Compound, Symmetry, Case, Method, Remark, Result, lab value
trigonal Al₂Cu, "P-3m1, No. 164", -, DFT (PBE), -, V/N 14.8 Å³/atom, Al2Cu (I4/mcm): volume 14.96 Å³/atom (diffraction)
SnSi5, P21/m, "+2% biaxial strain in the (001) plane, other dimensions held", DFT (r2SCAN), -, theoretical lowest direct band-gap energy E_dir 0.566 eV, -
monoclinic InBAlN₃, "P2₁, No. 4", -2.4% uniaxial strain along [010], DFT (PBE), -, theoretical band gap 2.33 eV, -
rock-salt hafnium carbide, -, -, DFT (PBE), -, V/N 12.6 Å³/atom, -
CdZnS2, P3m1, +3% biaxial strain in the (11-20) plane, MACE-MPA-0+D3(BJ) (machine-learned potential), -, ΔE vs. the undeformed cell 13.10 meV per atom; mean biaxial stress (tension positive) 3.156 GPa, -
In2GaAlO6, R3, -2.25% uniaxial strain along [1-100], MACE-MPA-0 (machine-learned potential), -, V/N 10.9 Å³/atom, -
ZrPI, -, sheet, DFT (PBEsol), -, harmonic mean of the directional hole effective masses 0.326 mₑ, -
alpha-quartz SiO2, P3121, +2% biaxial strain in the (0001) plane, non-SCC DFTB (tight binding), -, V/N 12.8 Å³/atom, unstrained SiO2 (P3121): volume 12.58 Å³/atom (diffraction)
hexagonal titanium ditelluride, "P6₃/mmc, No. 194", -, rev-vdW-DF2, -, volumetric mass density 6.115 g/cc; ⟨d_NN⟩ 2.791 angstrom; lattice constant a 3.734 angstrom; unit cell dimension c 13.63 angstrom; average distance from the Ti site to its 6 nearest neighbors 2.791 angstrom, "TiTe2 (hexagonal, P-3m1): density 6.34 g/cm³"
WSSe, Pm, -2.4% biaxial strain in the (001) plane, PBE+D3(BJ), -, ΔE vs. the undeformed cell 18.70 meV per atom; mean biaxial stress (tension positive) -6.981 GPa, -
tetragonal PbSiGe₂, "P-4m2, No. 115", P-4m2 order, DFT (PBEsol), -, V/N 25.9 Å³/atom, -
orthorhombic Sr₂Zr₂O₃S₃, "Pmmm, No. 47", -, WC, doubtful: it includes the strain energy of another functional's geometry, ΔE_f -2.39 eV per atom, -
orthorhombic FeCoB₂, "Pmc2₁, No. 26", -2.4% biaxial strain in the (001) plane, vdW-DF-C09, -, magnetic moment 0.28 μB/atom, -
rhombohedral Ti₇CN₆, "R-3m, No. 166", -3.6% uniaxial strain along [1-100], DFT (r2SCAN), -, V/N 9.4 Å³/atom, -
TiSSe, -, "sheet, +2.4% uniaxial strain in its plane, at right angles to a shortest lattice vector", LDA+SOC, doubtful, DOS near E_F (about ±0.2 eV) 0.203 states/eV per atom, -
tetragonal Zr₃TiO₈, "I-42m, No. 121", "+2% biaxial strain in the (110) plane, other dimensions held", DFT (PBEsol), doubtful, ΔE vs. the undeformed cell 9.321 meV per atom, -
cubic hafnium silicate, "F-43m, No. 216", -, r2SCAN+SOC, -, V/N 22.9 Å³/atom, HfSiO4 (I41/amd): volume 10.73 Å³/atom (diffraction)
hexagonal indium monosulfide, "P-6m2, No. 187", on the lattice of InSe, r2SCAN+D4, -, theoretical lowest direct band-gap energy E_dir 0.751 eV, "unstrained InS (Pnnm): smallest direct gap 2.44 eV (single crystal, 300 K, optical measurements)"
trigonal InAl₂Sb₃, "P3m1, No. 156", at 4.5 GPa, MACE-MPA-0+D3(BJ) (machine-learned potential), -, V/N 28.6 Å³/atom, -
monoclinic Sn₂GeSiO₈, "Pm, No. 6", -, DFT (PBEsol), -, transverse sound velocity v_t of the polycrystalline aggregate 4.242 km s⁻¹; Debye temperature (elastic) 645.3 K, -
orthorhombic WRu₃O₈, "Pmmm, No. 47", "+1% biaxial strain in the (001) plane, other dimensions held", PET-MAD-S 1.6 (machine-learned potential), -, ΔE vs. the undeformed cell 4.260 meV per atom; mean biaxial stress (tension positive) 6.225 GPa, -
tetragonal SnHfO₂S, "P4/mmm, No. 123", at 6 GPa, GLLB-SC, -, harmonic mean of the directional hole effective masses 0.141 mₑ, -
HgCdS2, P4/mmm, -, PET-MAD-S 1.6 (machine-learned potential), -, V/N 20.7 Å³/atom, -
ZrWAl6, C2/m, -, DFT (PBEsol), -, ΔE_f -0.31 eV per atom, -
trigonal In₂PBi, "P3m1, No. 156", -, DFT (LDA), -, DOS near E_F (about ±0.2 eV) 0.151 states/eV per atom; mean Fermi velocity ⟨v_F⟩ 3.350 10⁵ m/s, -
monoclinic ZrVSe₂Te₂, "Pm, No. 6", +6.75% shear strain between [010] and [001], PBE+D3(BJ), -, DOS near E_F (about ±0.2 eV) 0.531 states/eV per atom; DOS spin polarization near E_F 57.09 %; maximum local spin moment 1.343 Bohr magnetons; ΔE vs. the undeformed cell 10.19 meV per atom; stress in shear 1.978 GPa, -
rhombohedral Ga₇CCl₁₂, "R-3, No. 148", at 8 GPa, vdW-DF-cx, -, theoretical band gap 0.00 eV, -
trigonal NiPt, "P3m1, No. 156", spins alternating (11-20) planes, DFT (PBE), doubtful, DOS near E_F (about ±0.4 eV) 1.804 states/eV per atom, -
trigonal Ti₄In₂CO, "P-3m1, No. 164", "-1.5% biaxial strain in the (0001) plane, other dimensions held", MACE-MPA-0 (machine-learned potential), -, ΔE vs. the undeformed cell 6.756 meV per atom; mean biaxial stress (tension positive) -4.975 GPa, -
trigonal Ga₂AlN₃, "P3m1, No. 156", -, PBE0@PBE, -, theoretical band gap 4.07 eV, "Ga2AlN3 (alloy, P63mc): band gap 4.09 eV (film, photoluminescence peak)"
hexagonal vanadium disilicide, -, -1.6% uniaxial strain along [11-20], DFT (PBE), -, V/N 12.7 Å³/atom, unstrained VSi2 (P6422): volume 12.82 Å³/atom (diffraction)
hexagonal MnPtGa, "P6₃/mmc, No. 194", "-2.4% biaxial strain in the (0001) plane, other dimensions held", DFT (LDA), -, magnetic moment 1.01 μB/atom, "unstrained MnPtGa (Ni2In type, P63/mmc): saturation moment per atom 0.8767 μB (powder, 4 K, VSM magnetometry)"